First-principles data

PET-OMat-S (machine-learned potential) gives Cu2Ga2Te3S (C2) a mean atomic volume of 25.7 A^3/atom. SevenNet-0 (machine-learned potential) predicts that Na4HClBr2 (P2/m) has a bulk modulus B of 25 GPa. DFT (LDA) predicts that MgAl₂GeN₄ (No. 121) (remark: doubtful: it includes the strain energy of another functional's geometry) has a ΔEf of -1.27 eV/atom. DFT-HSE06 gives Sr₂MgLi (No. 99) a frequency of the lowest Γ-point optical mode (negative values denote imaginary frequencies) of 59.75 cm-1. DFT-PBEsol gives Sr₃Ga₂SnSi (No. 44) a bulk modulus B of 43 GPa. DFT-r2SCAN predicts that rhombohedral perovskite LaAlO₃ has a mean atomic volume of 10.9 A^3/atom. When LaAlO3 (R-3c) is measured, the volume is 11.05 Å³/atom (diffraction). HISS predicts that LuScTe2BrCl (Pmm2) (+3% biaxial strain in the (001) plane, other dimensions held) has a theoretical lowest direct bandgap of 2.345 eV. TM gives Ag₄CaSb₂ (No. 166) a theoretical energy band gap of 0.00 eV. DFT-HSE06 gives NbRhIr₂ (No. 123) a theoretical energy band gap of 0.00 eV. Stillinger-Weber (force field) gives Hg3ZnSe2Te2 (R3m) a mean atomic volume of 29.2 A^3/atom. DFT-PBEsol gives Be₂ZnAs₂ (No. 156) a mean atomic volume of 17.1 A^3/atom. MACE-MPA-0+D3(BJ) (machine-learned potential) gives ScAsS₄ (No. 2) a bulk modulus B of 30 GPa. DFT-PBEsol predicts that CdSc₂SeTe₃ (No. 1) has a directional harmonic mean hole mass ⟨1/mh*⟩⁻¹ of 1.553 m_0, a Hill-averaged shear modulus GH of 6.79 GPa, an E_VRH of 18.30 GPa, a Poisson's ratio from the Hill-averaged bulk and shear moduli of 0.348 and a longitudinal wave velocity of the polycrystalline aggregate of 2.487 km s⁻¹. optB86b-vdW gives Sr3SSe2 (P-3m1) a ΔEf of -2.22 eV/atom. optB86b-vdW predicts that MgZn₄S₄Se (No. 160) (+2% equibiaxial strain in (0001)) has a theoretical energy band gap of 1.57 eV. DFT (LDA) gives Cs5AuO2Se (P4/mmm) (on the lattice of Cs5AuO2Te) (remark: without LO-TO splitting) a highest phonon wavenumber at q = 0 (without LO–TO splitting) of 597 cm-1.